Formula & Space group & System & Theory & Computed E_gap [eV] & expt. \\
\hline
silver plumbite (Ag2PbO2) & C2/c, monoclinic & - & mBJ & 1.88 & - \\
TaNb2N3 & Cm, monoclinic & - & DFT-PBEsol & 0.00 & - \\
HfTi2N3 & I4/mmm, tetragonal & - & WC & 0.00 & - \\
ordered Sc0.25In0.75N & P3m1, trigonal & +1.6% biaxial (0001) strain at constant perpendicular cell length & DFT-PBEsol & 0.50 & - \\
ordered Mg0.5Zn0.5GeO3 & R3, rhombohedral & +4.5% biaxial (0001) strain at constant perpendicular cell length & HSE06@PBE & 3.81 & - \\
SnPtSe4 & - & 2D form & DFT (LDA) & 0.87 & - \\
Na2AuP & Cmcm & - & GW (G0W0 from PBE) & 0.56 & - \\
dibismuth tritelluride (Bi2Te3) & R-3m, rhombohedral & - & GW (G0W0 from PBEsol) & 0.46 & band gap 0.13 eV (rhombohedral tetradymite, earlier experiments) \\